DFT results

- CaCu5-type LaNi5 (P6/mmm): DFT-PBEsol density of states within about 0.2 eV of the Fermi energy 1.065 states/eV per atom, electron spin polarization in an energy window around EF -21.31 %, largest on-site spin moment 0.306 μB
- Hf2V2SSe7 (P3m1): r2SCAN+D3(BJ) volumetric mass density 6.454 g/cm3, ⟨dNN⟩ 2.572 Å, lattice constant a 3.497 Å, c 25.35 Å, mean bond length between the Hf site and its 6 nearest neighbours 2.639 Å
- Sc2Pb3Ge (Pm): rev-vdW-DF2 (remark: doubtful: it includes the strain energy of another functional's geometry) formation energy from the elements -0.28 eV/atom
- TaSn2S2Se4 (Cm): r2SCAN+D3(BJ) lattice constant a 6.564 Å, b-axis lattice constant 11.29 Å, c 6.096 Å, volumetric mass density 5.872 g/cm3, ⟨dNN⟩ 2.546 Å, β (conventional cell) 90.15 °
- ZrTiCo2 (Fm-3m): DFT-PBEsol V/N 14.1 Å3/atom
- Hg4P6N12O (I-43m): DFT (LDA) electron band mass 0.82 m0
- InGa2 (I4/mmm), +3% uniaxial strain along [100]: HSEsol (remark: doubtful: the k-mesh, or the interpolation on it, may be too coarse) density of states within about 0.2 eV of the Fermi energy 0.313 states/eV per atom, average band velocity magnitude at EF 13.50 10⁵ m/s
- B2 TiRu (Pm-3m): DFT-PBEsol bulk elastic modulus 235 GPa
- SiO2 (P6322), -1.6% uniaxial strain along [0001]: DFT-HSE06 calculated Eg (direct) 7.326 eV, strain energy 3.160 meV/atom, uniaxial tensile stress (negative in compression) -3.668 GPa; vs experiment: unstrained SiO2 (P42/mnm): optical gap = 8.75 eV (single crystal, 290 K, optical absorption threshold)
- HfPdCu (I4mm), -1.5% biaxial strain in the (110) plane: DFT-r2SCAN lattice constant a 3.369 Å, c 8.234 Å, volumetric mass density 12.39 g/cm3, ⟨dNN⟩ 2.721 Å, min. Hf–1NN distance 2.725 Å, distance from Hf to its farthest first-shell neighbor 2.778 Å
- Rb3SiH7 (P4/mbm): DFT-PBEsol V/N 15.2 Å3/atom
- SrHfO3 (Cmcm), ε_[100] = -1%, uniaxial: PET-OMAD-S (machine-learned potential) V/N 20.4 Å3/atom
- Cu3Au-type VPt3, (001) in-plane biaxial strain of +2%: DFT-r2SCAN V/N 15.2 Å3/atom; vs experiment: unstrained VPt3 (Pm-3m): volume = 14.49 Å³/atom (diffraction)
- TaNbAl6 (Cmmm): DFT-PBEsol bulk elastic modulus 136 GPa
- UIn3 (Pm-3m): rVV10 (remark: not the ground state) density of states within about 0.2 eV of the Fermi energy 0.788 states/eV per atom, average band velocity magnitude at EF 3.735 10⁵ m/s, electron spin polarization in an energy window around EF 36.95 %, G_VRH 38.08 GPa, aggregate Young's modulus Y (VRH) 94.99 GPa, C11 102.3 GPa
- SrCu2O2 (I41/amd), +2.25% uniaxial strain along [110]: DFT (LDA) calculated Eg (direct) 1.733 eV; vs experiment: SrCu2O2 (I41/amd): band gap = 3.2 eV (p-type)
- MgScInSiO6 (R3): MACE-MPA-0 (machine-learned potential) lowest optical phonon frequency at Γ (imaginary shown as negative) 175.8 1/cm
- C5H5N3Te (P-1): DFT (LDA) electron band mass 1.39 m0
- skippenite (Bi2Se2Te) (R-3m), ε_[0001] = +3.6%, uniaxial: HSE06+D3 threshold energy for strong absorption (10 per micrometer) 1.891 eV, 589 nm reflectivity 51.96 %, n(589 nm) 5.831, imaginary part of the refractive index at 589 nm 1.373, n(193 nm) 0.928, imaginary part of the refractive index at 193 nm 1.607
- NbRuMo4 (Cmmm): DFT-HSE06 density of states within about 0.2 eV of the Fermi energy 0.645 states/eV per atom, G_VRH 120.5 GPa, aggregate Young's modulus Y (VRH) 315.1 GPa, Poisson's ratio νH in the Hill approximation 0.308, speed of sound (longitudinal, polycrystalline) 6.468 km s⁻¹, transverse acoustic velocity vT in polycrystalline form 3.410 km s⁻¹
- hcp Cu (P63/mmc): DFT (LDA) V/N 10.9 Å3/atom; vs experiment: Cu (Fm-3m): volume = 11.81 Å³/atom (diffraction)
- Ni3Co (P63/mmc), (0001) in-plane biaxial strain of -1.2%: DFT-r2SCAN V/N 10.4 Å3/atom
- SnGeCSi5 (P222), uniaxial [001] strain of +3%, laterally clamped: DFT-HSE06 density of states within about 0.2 eV of the Fermi energy 0.056 states/eV per atom
- FeAlSn (I4mm): DFT-HSE06 net magnetization 0.41 μ_B/atom